B2NP (P-4m2, #115) / DFT (r2SCAN) (remark: without LO-TO splitting) / top optical phonon: 922 cm-1
YZnGa (P63mc), at 8 GPa / hybrid DFT (HSE06) / calculated band gap: 0.0 eV
SrPdO3 (P6322, #182) / DFT (PBEsol) / hole mass (harmonic mean over directions): 2.450 m_e / shear modulus (Hill average): 41.89 GPa / Young's modulus (Hill average): 110.0 GPa / elastic constant C11: 125.5 GPa / elastic constant C12: 70.41 GPa
LaPdZnPb2 (I-4m2, #119) / OFR2 / calculated band gap: 0.0 eV
Heusler ScPd2Sn (Fm-3m, #225) / HSE03 / density of states within about 0.2 eV of the Fermi level: 0.381 states/eV per atom / mean Fermi velocity: 6.302 10⁵ m/s
SrZnO2 (R-3m) / TASK / hole mass (harmonic mean over directions): 1.464 m_e
Ta3VC2 (Pm, #6), cell parameters taken from Ta3NbC2 / hybrid DFT (HSE06) / density of states within about 0.2 eV of the Fermi level: 0.272 states/eV per atom
nine-layer rhombohedral BaRuO3, uniaxially strained by -3.6% along [11-20], zero transverse strain / DFT (r2SCAN) / lowest optical phonon at the zone centre (negative if imaginary): 73.06 cm⁻¹
Ti2MoAl5 (Pmmm, #47) / MS-PBEl / density of states within about 0.2 eV of the Fermi level: 0.583 states/eV per atom
Mg2Zn2S3Se (P3m1) / DFT-LDA / calculated band gap: 2.1 eV
Fe2PtPd (P4/mmm, #123) / hybrid DFT (HSE06) / calculated band gap: 0.0 eV
ordered TiIn0.5Ga0.5 (P4/mmm, #123) / rVV10 / volume: 18 Å³/atom
Pb2CGe (P3m1, #156) / PET-MAD-S 1.6 (machine-learned potential) / bulk modulus: 55 GPa
Mg2Cd2SeS3 (P1, #1) / DFT (r2SCAN) / lowest optical phonon at the zone centre (negative if imaginary): 44.87 cm⁻¹ / mean electronic relative permittivity: 4.979 / long-wavelength refractive index (mean over directions): 2.232
Pb6S5Se (C2/m, #12) / PET-MAD-S 1.6 (machine-learned potential) (remark: without LO-TO splitting) / top optical phonon: 223 cm-1
Pd9Cd2In (P-3m1) / DFT (r2SCAN) / density: 11.29 g/cm³ / mean distance to the nearest neighbour: 2.813 Å / lattice constant a: 5.648 Å / lattice constant c: 6.907 Å / mean distance from In to its 12 nearest neighbours: 2.817 Å / mean distance from Cd to its 12 nearest neighbours: 2.825 Å
V2BC (Amm2, #38), cell parameters taken from Ti2BC / DFT-LDA / density of states within about 0.2 eV of the Fermi level: 0.633 states/eV per atom / mean Fermi velocity: 3.359 10⁵ m/s
Cu2PS4 (I-42m) / SevenNet-l3i5 (machine-learned potential) / shear modulus (Hill average): 13.01 GPa / Young's modulus (Hill average): 35.26 GPa / elastic constant C11: 48.32 GPa / elastic constant C12: 29.95 GPa / elastic constant C13: 41.22 GPa / elastic constant C33: 60.07 GPa
Rh3NiGa2 (P-3m1, #164) / DFT (r2SCAN) (remark: without LO-TO splitting) / top optical phonon: 244 cm-1
FrRb2TaO4 (I-42m, #121), (001) biaxial strain, ε = +2% / DFT (r2SCAN) / energy relative to the unstrained cell: 2.781 meV/atom / mean in-plane stress, positive in tension: 0.950 GPa
AgAuCuNbTe4 (P222, #16) / hybrid DFT (HSE06) / mean electron mass: 0.86 m_e
KMoCl6 (R-3) / DFT (PBEsol) / calculated band gap: 0.0 eV
NaLa2FeO6 (R-3, #148) / PBEsol+SOC / largest spin moment on one atom: 2.310 μB / largest orbital moment on one atom, in size: 0.004 μB
Ba2ZrTiN4 (I-4, #82) / optB88-vdW (remark: without LO-TO splitting) / top optical phonon: 801 cm-1
CaLaCoGa (F-43m, #216) / DFT (PBEsol) (remark: not the ground state) / energy of formation: -0.1 eV/atom
BaSrCa2O2Se2 (P3m1), on the lattice of BaSrCa2O2S2 / hybrid DFT (HSE06) / lowest optical phonon at the zone centre (negative if imaginary): 50.20 cm⁻¹
V4N2PAs (P-6m2, #187) / DFT (PBEsol) / elastic constant C33: 382.3 GPa / elastic constant C44: 127.3 GPa / Poisson's ratio (Hill average): 0.297 / longitudinal speed of sound in a polycrystal: 7.716 km/s / transverse speed of sound in a polycrystal: 4.143 km/s / elastic Debye temperature: 618.9 K
AlSb (F-43m, #216), -2% uniaxial deformation along [111] / DFT (r2SCAN) / lattice constant a: 6.160 Å / density: 4.228 g/cm³ / mean distance to the nearest neighbour: 2.651 Å / shortest distance from Sb to its first shell of neighbours: 2.651 Å / longest distance from Sb to its first shell of neighbours: 2.673 Å / mean transverse strain: 0.425 %; vs measured: unstrained AlSb (F-43m): density 4.26 g/cm³ (300 K); unstrained AlSb (zincblende, F-43m): a = 6.136 Å (298 K)
SrSiN2 (I-42d, #122) / DD-r²SCANH / calculated band gap: 5.4 eV; vs measured: SrSiN2 (P21/c): band gap 4.2 eV (powder, diffuse reflectance)
NaCu2PSe4 (I-42m, #121) / PET-OMAD-S (machine-learned potential) / energy of formation: -0.3 eV/atom
CsRb2Na3P2 (R-3m), on the lattice of CsRb2Na3As2 / MACE-MPA-0 (machine-learned potential) (remark: without LO-TO splitting) / top optical phonon: 280 cm-1
ordered Si0.75Ge0.25O2 (R-3, #148) / hybrid DFT (HSE06) / calculated smallest direct gap: 4.919 eV